Calculated properties

When orthorhombic MnWO4 (manganese tungsten oxide) (space group Cmcm) is calculated with HSE06 hybrid DFT (remark: not the ground state), the calculated largest eigenvalue gap in the neighborhood of the Fermi level is 4.030 eV, the calculated energy separation between the highest filled and lowest empty states is 4.030 eV and the maximum local spin moment is 4.406 μB. When MnWO4 (P2/c) is measured, the ordered moment is 4.6 μB (for Mn, at a low temperature, by neutron powder diffraction, on a polycrystal).
When a free-standing 2D crystal of monoclinic Sn5S8Se2 (space group C2/m) (2-layer) is calculated with PET-MAD-S 1.6+D3(BJ) (machine-learned potential), the cleavage energy Ecl is 0.32 J/m^2.
When B substituting for N (site 1 of 3) in Nb3WCN3 (space group P3m1) (1 in 12) is calculated with HSE06 hybrid DFT, the ΔE_sub is 3.46 eV.
When the (010) surface of Y6C2PS3 (space group C2/m) (11.3 Å film) is calculated with HSE06 hybrid DFT, the density of states within about 0.2 eV of the Fermi energy is 0.390 states/eV per atom.
When Ag3GaBi3S8 (space group R-3m) is calculated with HSE12s, the density of states within about 0.4 eV of the Fermi energy is 0.225 states/eV per atom.
We ran rVV10 on a sheet of SrI2 (space group R-3m) (1 layer) and found that its calculated energy gap is 4.04 eV.
When Ca4Pt8Al5GaSi2 (space group C2) (close pair) is calculated with r2SCAN meta-GGA, the minimum distance between the two gallium atoms is 4.139 Å.
When a neutral Co vacancy (next to 6 Al and 2 Ti) in TiCo6Al5 (space group Cmmm) (36-atom cell) is calculated with r2SCAN meta-GGA, the mean outward relaxation of the nearest neighbours around the defect is -0.079 Å and the max. displacement of host atoms is 0.118 Å.
When the (11-20) surface of ZrNiGe (space group P63mc) (6.1 Å film) is calculated with r2SCAN meta-GGA, the density of states within about 0.2 eV of the Fermi energy is 1.054 states/eV per atom.
We ran TM on Pb_{Zr} (15-fold site) in orthorhombic Zr3AlS (zirconium aluminum sulfide) (space group Cmcm) (substitution level 1/18) and found that its density of states within about 0.4 eV of the Fermi energy is 0.612 states/eV per atom.
When a thin (11-20)-oriented layer of LiCeCu2P2 (lithium cerium copper phosphide) (thickness of about 8 Å, with substitution of the outermost Ce by Lu) is calculated with BEEF-vdW, the total magnetic moment per atom is 0.08 Bohr magnetons per atom.
We ran DFT-LDA on a neutral Y vacancy in NaYCoWO6 (space group P21) (40-atom cell) (remark: doubtful) and found that its calculated largest eigenvalue gap in the neighborhood of the Fermi level is 0.566 eV.
When S_{P} in B1 yttrium(III) phosphide (substitution level 1/16) is calculated with PET-OMat-S (machine-learned potential), the ΔE_sub is -1.45 eV.
When a free-standing 2D crystal of trigonal HfTi2Se6 (hafnium titanium selenide) (space group P-31m) (2-layer) is calculated with DFT-LDA, the density of states within about 0.2 eV of the Fermi energy is 0.284 states/eV per atom.
When tetragonal Y2Sc4InGaC2 (space group I4/mmm) is calculated with optB86b-vdW, the formation energy referenced to the P4/mmm phases of YSc2InC and YSc2GaC is 3.075 meV atom⁻¹.
When a thin (001)-oriented layer of Au-Cu compound Au3Cu2 (film thickness ca. 13 Å, Miller indices {111} in the underlying tetragonal lattice, Ag substitution at the outermost Au positions) is calculated with LDA (VWN) (remark: doubtful), the density of states within about 0.2 eV of the Fermi energy is 0.320 states/eV per atom.
When the (10-10) surface of hexagonal Sc3ZnAl3Ge2 (scandium zinc aluminum germanide) (space group P-62m) (t_film = 17.6 Å) is calculated with r2SCAN meta-GGA, the vacuum work function is 3.37 eV.
When Si substituting for P in CuPS3 (space group P42/mnm) (1 in 8) is calculated with DFT (PBEsol), the ΔE_sub is -1.00 eV.
We ran r²SCAN+rVV10 on a free-standing 2D crystal of Ca2MnBr6 (calcium manganese bromide) and found that its IP is 6.87 eV.
We ran DFT-LDA on C_{i} (q = 0) in monoclinic Y-Au-Al compound YAu8Al4 (space group C2/m) (26 atoms/cell) and found that its density of states within about 0.4 eV of the Fermi energy is 0.311 states/eV per atom.
When the (010) orthorhombic Fe-Pd-Au compound FePd6Au5 surface (space group Cmmm) (t_film = 6.0 Å) is calculated with r2SCAN meta-GGA, the total magnetic moment per atom is 0.41 Bohr magnetons per atom.
When monoclinic RbTaSBr4 (space group C2) is calculated with TM, the calculated largest eigenvalue gap in the neighborhood of the Fermi level is 2.046 eV and the calculated energy separation between the highest filled and lowest empty states is 2.046 eV.
We ran HSE06+D3(BJ) on Ti substituting for Hf (10-fold site) in Hf3Te2 (space group I4/mmm) (16.7% Ti) and found that its density of states within about 0.4 eV of the Fermi energy is 0.416 states/eV per atom.
When a free-standing 2D crystal of orthorhombic YFBr2 (space group Immm) (4-layer) is calculated with r²SCAN+D3(BJ), the electron affinity (EA) is 3.69 eV.
We ran DFT (PBEsol) on a neutral Pd vacancy in Ti3CoPd2 (space group P4/mmm) (24-atom cell) and found that its mean outward relaxation of the nearest neighbours around the defect is -0.020 Å and its max. displacement of host atoms is 0.090 Å.
When V_{Rh} (q = 0) in rhombohedral Rh-Cu compound RhCu5 (space group R32) (24 atoms/cell) is calculated with HSE12s, the density of states within about 0.4 eV of the Fermi energy is 0.272 states/eV per atom.
We ran PET-OMAD-S (machine-learned potential) on the (110) tetragonal Zn-In compound ZnIn8 surface (space group I4/mmm) (t_film = 14.0 Å) and found that its surface energy γ is 0.41 J/m^2.
We ran HSE06 hybrid DFT on the (001) orthorhombic Ba-Ca-Sn compound BaCaSn surface (space group Pnma) (t_film = 9.6 Å) and found that its calculated energy gap is 0.62 eV.
We ran PET-MAD-S 1.6 (machine-learned potential) on Sr6As2PAt3 (space group C2/m) and found that its Voigt–Reuss–Hill shear modulus is 13.42 GPa, its VRH Young's modulus is 34.27 GPa, its highest zone-center phonon frequency of the computed cell is 220.7 1/cm, its formation energy referenced to the R-3m phases of Sr2PAt and Sr2AsAt is 0.464 meV atom⁻¹, its isotropic Poisson ratio (VRH) is 0.277 and its longitudinal sound speed in the polycrystalline material is 2.975 km/s.
When the (100) orthorhombic Sr-Zn-Ga compound SrZnGa surface (space group Imm2) (t_film = 9.2 Å) is calculated with HSE06 hybrid DFT, the density of states within about 0.2 eV of the Fermi energy is 0.382 states/eV per atom.
We ran PBEsol+U on cubic ThCoSb (thorium cobalt antimonide) (space group F-43m) and found that its calculated largest eigenvalue gap in the neighborhood of the Fermi level is 0.595 eV and its calculated energy separation between the highest filled and lowest empty states is 0.595 eV.
We ran HSE06 hybrid DFT on Zr_{Zn} in ZnO (zinc monoxide) (substitution level 1/18) and found that its calculated largest eigenvalue gap in the neighborhood of the Fermi level is 2.168 eV and its calculated energy separation between the highest filled and lowest empty states is 0.000 eV. Experiment gives undoped ZnO (P63mc) a band gap of 3.3 eV (298 K).